First-principles data

BaCu$_2$Ga$_2$ (space group #129) by r2SCAN -> V/N 21.2 Å^3/atom
cyclododecasulfur (S), under biaxial strain of -1.5% in the (001) plane by r2SCAN+D3(BJ) -> V/N 25.0 Å^3/atom [experimental value: unstrained S (Pnnm): volume = 26.05 Å³/atom (diffraction)]
Ni$_3$Cu (space group #139) by PBEsol -> V/N 10.6 Å^3/atom
In5AsSb4 (space group I-4) by SevenNet-0+D3(BJ) (machine-learned potential) -> V/N 33.6 Å^3/atom